Computed values

Within r2SCAN+U, Fe2O7Ti2 (Cm) is found to have a volume per atom of 13.7 A^3/atom.
Within a learned potential, on a structure that the potential relaxed and DFT didn't, Li4N3Sb (C2) is found to have an equilibrium volume V_0 from ML force field relaxation only (no DFT relaxation) of 10.51 A^3/atom, a MLIP formation energy (MLIP-relaxed structure, no DFT relaxation) of -0.310 eV per atom and a MLIP energy above competing phases (MLIP-relaxed structure, no DFT relaxation) of 166 meV per atom.
Within HSE06 fit to orders, F36Fe5RbTi5 (P2/m) (transition: Néel) is found to have a Curie-Weiss temperature from HSE06 energy mapping of -220 K.
Within DFT-r2SCAN, Fe3N3H2 (P-1) is found to have a volume per atom of 10.5 A^3/atom.
Within r2SCAN+rVV10, Bi2TeSe5 (P-3) is found to have a formation energy of -0.27 eV per atom.
Fe4Se5 (P4/n) was studied in r2SCAN+rVV10, where its net magnetic moment μ equals 0.00 μB/atom.
Within DFT-r2SCAN, Ti2Pd2In (P4/mbm) is found to have a volume per atom of 16.9 A^3/atom.
Measurements on Al2O3 (C2/m) find a density of 3.56 g/cm³ (θ, monoclinic). Measurements on Al2O3 (phase not stated) find a cohesive energy of 3076 kJ/mol (298 K, standard enthalpy of atomisation). Within DFT-r2SCAN, Al2O3 (C2/m) is found to have a density of 3.17 g/cm3, a decomposition energy ΔE_d (compound minus competing phases) of 159 meV per atom and a cohesive energy per atom of 6.29 eV per atom.
S4Sb3 (P4/mmm) was studied in r2SCAN+rVV10, where its net magnetic moment μ equals 0.00 μB/atom.
Measurements on Rh2S3 (Pbcn) find a volume of 15.54 Å³/atom (diffraction). Rh2S3 (R-3c) was studied in r2SCAN+rVV10, where its volume per atom equals 16.2 A^3/atom.
When BCo (Pnma) is measured, the density is 7.25 g/cm³ (single crystal, 291 K, specific gravity). BCo (Pnma) was studied in DFT-r2SCAN, where its density equals 7.67 g/cm3, its decomposition energy ΔE_d (compound minus competing phases) equals -128 meV per atom, its cohesive energy per atom equals 5.75 eV per atom and its DOS at E_F equals 0.11 per eV per atom.
Within r2SCAN+rVV10, CdMn3S4 (P3m1) is found to have a volume per atom of 22.1 A^3/atom.
Within DFT-r2SCAN, AgAlO6Ti2 (Pm) is found to have a volume per atom of 11.0 A^3/atom.
O6SiSr2Ti (Pnma) (spin polarization neglected) was studied in DFT-r2SCAN, where its formation energy equals -3.27 eV per atom.
Bi2IrO7 (Imma) was studied in r2SCAN+rVV10, where its density equals 8.71 g/cm3, its cohesive energy per atom equals 4.09 eV per atom and its DOS at E_F equals 0.048 per eV per atom.
Within r2SCAN+DMFT at 600 K with U = 4.5 eV and a fixed double counting, PbPd9 (Cmmm) (u: 4.5, double counting: fixed, bands: r2scan, kelvin: 600) is found to have a relative DMFT spectral weight of the magnetic ions at the poorer gap edge (taken as 0 for no gap or a gap set by a wide band) of 0.00 %.